{"compound": "AgGaTe2", "space_group": "I-42d", "lab value": "band gap = 1.15 eV", "method": "HSE06", "calculated band-gap energy [eV]": 1.24}
{"compound": "CsHoF4", "space_group": "C2/m", "method": "r2SCAN+rVV10", "remark": "4f levels left out", "calculated band-gap energy [eV]": 6.79}
{"compound": "orthorhombic RbAc₂AgPo₄", "space_group": "Cmcm", "method": "HSE06", "calculated band-gap energy [eV]": 1.63}
{"compound": "orthorhombic BaRh₄P₄ (barium rhodium phosphide)", "space_group": "Cmmm", "method": "r2SCAN+rVV10", "calculated band-gap energy [eV]": 0.00}